Simulation summary

rev-vdW-DF2 predicts that a sheet of SiP2 (Pbam) (2 layers) has an electron affinity of 4.4 eV. DFT (PBEsol) predicts that LuB₂C₂ (P4/mbm) has a calculated band gap of 0.0 eV. Experiment gives LuB2C2 (phase not stated) a band gap of 0 eV (a metal, no gap). PET-MAD-S 1.6 (machine-learned potential) predicts that NaCl-type SnSe has a shear modulus (Hill average) of 26.06 GPa, a Young's modulus (Hill average) of 66.64 GPa, an elastic constant C11 of 118.0 GPa, an elastic constant C12 of 16.21 GPa, an elastic constant C44 of 16.07 GPa and a Poisson's ratio (Hill average) of 0.279. In experiments on SnSe (Pnma), the shear modulus is 9.7 GPa (ultrasonic pulse echo). In experiments on SnSe (α, Pnma), the Young's modulus is 39 GPa and the Poisson's ratio is 0.22. DFT (PBEsol) gives TiZrPbSnO₆ (Imm2) a density of 6.972 g/cm³, a mean distance to the nearest neighbour of 2.026 Å, a lattice constant a of 5.607 Å, a lattice constant b of 5.662 Å, a lattice constant c of 8.417 Å and a mean distance from Pb to its 8 nearest neighbours of 2.702 Å. DFT (PBE) gives AlGa₂InO₆ (Cm) a volume of 12 Å³/atom. MACE-MPA-0 (machine-learned potential) predicts that Hg₄S₂SeTe (Cm) has an energy of formation of -0.1 eV/atom. r2SCAN meta-GGA predicts that TaP4 (P4/mmm) has a density of states within about 0.2 eV of the Fermi level of 0.388 states/eV per atom. DFT-LDA gives a neutral Nb vacancy (Vac_{Nb}) in VNbO₅ (Cc) (28-atom cell, chemical potentials of the pure elements) (remark: doubtful: it includes the strain energy of another functional's geometry) a defect formation energy of 17.9 eV. GFN1-xTB (tight binding) predicts that ordered AlAs₀.₂₅P₀.₇₅ (Pm) has a volume of 23 Å³/atom. PET-OMat-S (machine-learned potential) gives Al₂CuAg₂ (C2/m) a volume of 16 Å³/atom. WC gives P substituting for C in TiMo3C2N2 (P-3m1) (12.5% P) a density of states within about 0.4 eV of the Fermi level of 0.352 states/eV per atom. DFT (PBEsol) gives W a density of states within about 0.4 eV of the Fermi level of 0.467 states/eV per atom. DFT-LDA predicts that Zr replacing Hf (ZrHf) in CrHf₂N₃ (P3̄m1) (25% Zr-doped) has a density of states within about 0.4 eV of the Fermi level of 0.357 states/eV per atom, a spin polarisation near the Fermi level of -5.71 %, a net spin moment of the cell of 3.718 μB and a largest spin moment on one atom of 1.897 μB. PBE0@PBE gives MgZnO2 (P-4m2) a calculated band gap of 4.3 eV. Measurements on MgZnO2 (alloy, P63mc) find a band gap of 4.5 eV (film). PBE+D3(BJ) gives WNbS₄ (Pm) an energy of formation of -1.1 eV/atom. DFT (PBE) gives ZrO2 (P42/nmc) (remark: doubtful: it includes the strain energy of another functional's geometry) an energy of formation of -3.4 eV/atom. Measurements on ZrO2 (baddeleyite, P21/c) find a formation enthalpy of -258.2 kcal/mol. DFT (PBE) gives neutral interstitial Pd (Pdᵢ) in L12 Au₃Pd (Pm3̄m) (simulation box of 32 atoms) a density of states within about 0.4 eV of the Fermi level of 0.404 states/eV per atom. DFT (PBE) gives the (10-10) surface of wurtzite InN (P63mc) (12.4 Å film) a mean distance to the nearest neighbour of 2.133 Å, a distance between the film's outermost nuclei of 10.35 Å and a shortest distance between two atoms of 2.060 Å. DFT (PBE) gives ordered Cd₀.₂₅Zn₀.₇₅S (P3m1) a volume of 22 Å³/atom. DFT (PBEsol) gives a rocksalt AlAs(0 0 1) slab (Fm3̄m) (film thickness 7.9 Å) a surface energy of 0.6 J/m2. PBE+D3(BJ) gives a free-standing 2D crystal of Bi₃SbTe₆ (Pm) (2 monolayers) a cleavage energy of 0.4 J/m2. DFT-LDA predicts that In₄Sb₂AsP (P4̄2m) has a calculated gap between filled and empty levels of 0.000 eV. PBE+D3 gives a Cu(1 1 1) slab (film thickness 12.6 Å) a surface energy of 2.2 J/m2. When Cu (Fm-3m) is measured, the mean surface energy is 1.67 J/m² (solid-vapour, used for boundary data at 1065 C). DFT (PBEsol) gives Hf substituting for Zr in ZrSiC2 (R3m) (1 in 7) (remark: doubtful) a substitution energy of -0.2 eV. RPBE predicts that a zincblende Si₀.₅Ge₀.₅(1 1 0) slab (F4̄3m) (H-terminated 7.9 Å slab) has an electron affinity of 3.2 eV. DFT (PBEsol) gives an In₃Cd(0001) slab (P6₃/mmc) (film thickness 8.1 Å) a calculated band gap of 0.0 eV. DFT (PBEsol) gives a neutral As interstitial in CaMgZn4As4 (P-1) (30-atom cell, from the pure elements) a defect formation energy of 2.2 eV. SCAN predicts that ordered SnS₁.₂₅Se₀.₇₅ (R3m) (remark: doubtful: it includes the strain energy of another functional's geometry) has an energy of formation of -0.4 eV/atom. r2SCAN meta-GGA predicts that Mg substituting for Au in Au (Im-3m) (1 in 32) has a density of states within about 0.4 eV of the Fermi level of 0.266 states/eV per atom. HSE06 hybrid DFT predicts that PbSnSe₂ (P4/mmm) (remark: doubtful: it includes the strain energy of another functional's geometry) has an energy of mixing from SnSe and PbSe in the Fm-3m structure of 5.796 meV/atom. r2SCAN meta-GGA predicts that a neutral Co-on-Si antisite defect (CoSi) in fluorite-type CoSi₂ (simulation box of 24 atoms) has a density of states within about 0.4 eV of the Fermi level of 0.350 states/eV per atom, a spin polarisation near the Fermi level of 8.18 %, a net spin moment of the cell of 1.689 μB and a largest spin moment on one atom of 1.632 μB. DFT (PBE) predicts that a TiTa₂C₃(101̄0) slab (P3̄m1) (film thickness 10.8 Å) has a work function of 4.3 eV.